Computed values

Calculations on cubic KMnF₃ with r²SCAN+U and HSE06 yield a static k value of 12.0. When it is measured, the static permittivity is 9.75.
With r2SCAN meta-GGA, we obtain for Ba2Ge5Si3O18 (P-6) a static k value of 8.7.
Calculations on ordered SrTe₀.₂Se₀.₈ (I4/m) with r²SCAN and r²SCAN+rVV10 yield a static k value of 10.5.
Calculations on Ca3Ga2P4 (Pnnm) with r2SCAN meta-GGA yield a static k value of 16.4.
Calculations on SrSnGeO5 (C2/c) with r2SCAN meta-GGA yield a static k value of 11.2.
With r2SCAN meta-GGA, we obtain for Ca₃Ga₂O₆ (I4/mmm) a static k value of 33.2.
Calculations on La5Y3O12 (I212121) with r2SCAN meta-GGA yield a static k value of 15.9.
Calculations on Mg₂MnSbO₆ (P1) with r²SCAN+U and HSE06 yield a static k value of 11.5.
Calculations on MgZn4Te5 (P3m1) with r²SCAN and r²SCAN+rVV10 yield a static k value of 9.5.
Calculations on K3SbS4 (I-43m) with r²SCAN and r²SCAN+rVV10 yield a static k value of 7.3.
With r2SCAN meta-GGA, we obtain for BaZn₂(PO₄)₂ (P2₁/c) a static k value of 7.0.
Calculations on C₃H₅CdNO₂S (P2₁2₁2₁) with r²SCAN and r²SCAN+rVV10 yield a static k value of 7.9.